Calculated properties

According to PBE0-1/3, lithium peroxide [C2/m] (uniaxial [010] strain of -3.6%) has a theoretical VBM–CBM gap of 6.56 eV. Measurements on unstrained LiO (P63/mmc) find an optical gap of 3.0 eV (powder, 295 K, UV/Vis diffuse reflectance).
According to DFT-HSE06, Zn4SnGeO8 [C2/m] has an enthalpy of mixing ΔH<sub>mix</sub> from the Imma end members Zn<sub>2</sub>GeO<sub>4</sub> and Zn<sub>2</sub>SnO<sub>4</sub> of -2.476 meV/atom.